DFT results

| crystal | symmetry | system | functional | remark | result | observed |
|---|---|---|---|---|---|---|
| tetragonal Zn3S2Se | I-4m2 | - | GLLB-SC | - | calculated electronic band gap 3.04 eV | - |
| GeSi5N8 | Pm | +2.4% biaxial strain in the (010) plane | GFN1-xTB (tight binding) | - | V/N 12.0 A^3/atom | - |
| trigonal FeMnNi | P3m1 | - | PET-OMat-S (machine-learned potential) | without LO-TO splitting | highest optical phonon frequency at Γ 278 cm^-1 | - |
| NbC | P63/mmc | - | PBEsol | - | V/N 11.0 A^3/atom | NbC (Fm-3m): volume = 11.16 Å³/atom (diffraction) |